{"compound": "CdMnTe2", "space_group": "R3m, #160", "system": "-1.5% [11-20] uniaxial strain", "method": "PBE", "remark": "not the ground state", "volume per atom [A^3/atom]": 33.9}
{"compound": "FeAsS", "space_group": "P21/c", "system": "-2% biaxial strain in the (100) plane", "method": "PBEsol", "first-shell As bond distance (max.) [angstrom]": 2.384, "relative change in the (100) interplanar spacing [%]": 0.728}
{"compound": "half-Heusler LuAuSn", "system": "+1.6% [001] uniaxial strain", "method": "PET-OMAD-S (machine-learned potential)", "energy relative to the unstrained structure [meV/atom]": 1.660, "uniaxial normal stress (compression negative) [GPa]": 1.405}
{"compound": "PtIrSi", "space_group": "F-43m", "method": "rSCAN", "remark": "doubtful: it includes the strain energy of another functional's geometry", "ΔEf [eV/atom]": -0.71}
{"compound": "VPt3", "space_group": "Pm-3m", "method": "PBE", "density of states N(E) averaged over approximately EF ± 0.2 eV [states/eV per atom]": 1.137, "spin polarisation in the vicinity of the Fermi level [%]": 74.08, "maximum atom-resolved spin moment [μB]": 1.406, "lab value": "VPt3 (phase not stated): ordered moment 1 μB (for V, 1.7 K, atomically ordered)"}
{"compound": "Co3NiSi8", "space_group": "Pmmm, #47", "method": "PW91", "density of states N(E) averaged over approximately EF ± 0.4 eV [states/eV per atom]": 0.276}
{"compound": "KLaTi2O6", "space_group": "P4/mmm, #123", "system": "+3.6% shear, axes [100] and [001]", "method": "PBEsol", "remark": "doubtful", "reciprocal of the direction-averaged inverse hole effective mass [m_0]": 1.182}
{"compound": "Pt4PbBi2Sb", "space_group": "Pmm2, #25", "system": "(001) biaxial strain, ε = -1.5%", "method": "PBE", "density of states N(E) averaged over approximately EF ± 0.2 eV [states/eV per atom]": 0.432, "mean in-plane stress (negative in compression) [GPa]": -2.259}
{"compound": "TiSSe", "system": "freestanding sheet, under an in-plane biaxial strain of +2%", "method": "GFN1-xTB (tight binding)", "remark": "without LO-TO splitting", "highest phonon wavenumber at q = 0 (without LO–TO splitting) [cm^-1]": 293}
{"compound": "Cs2SnBr3I3", "space_group": "Fmm2, #42", "system": "(001) biaxial strain, ε = +0.75%", "method": "PBE", "calculated minimum vertical band gap [eV]": 0.580, "lab value": "unstrained Cs2SnBr3I3 (cubic, Fm-3m): band gap 1.43 eV"}
{"compound": "Ti2Ta2Co5Ni", "space_group": "P4/mmm, #123", "method": "SevenNet-0 (machine-learned potential)", "volume per atom [A^3/atom]": 13.2}
{"compound": "SnSiO4", "space_group": "P-6m2", "method": "PBEsol", "frequency of the lowest Γ-point optical mode (negative values denote imaginary frequencies) [cm^-1]": -122.0, "average ε∞": 2.284, "mean long-wavelength refractive index": 1.511, "optical birefringence (extraordinary minus ordinary)": 0.025}
{"compound": "In6P5N", "space_group": "P31m, #157", "method": "r²SCAN", "electron band mass [m_0]": 0.06}
{"compound": "WO3", "space_group": "Pm-3m", "method": "WC", "volume per atom [A^3/atom]": 13.8, "lab value": "WO3 (P21/c): volume 13.24 Å³/atom (diffraction)"}
{"compound": "zinc-blende HgSe", "space_group": "F-43m", "method": "r²SCAN", "volume per atom [A^3/atom]": 29.7, "lab value": "volume 28.07 Å³/atom (diffraction)"}
{"compound": "GeSc2SeTe3", "space_group": "Imm2", "system": "-2.4% biaxial strain in the (001) plane", "method": "SevenNet-l3i5 (machine-learned potential)", "energy relative to the unstrained structure [meV/atom]": 12.10, "mean in-plane stress (negative in compression) [GPa]": -2.861}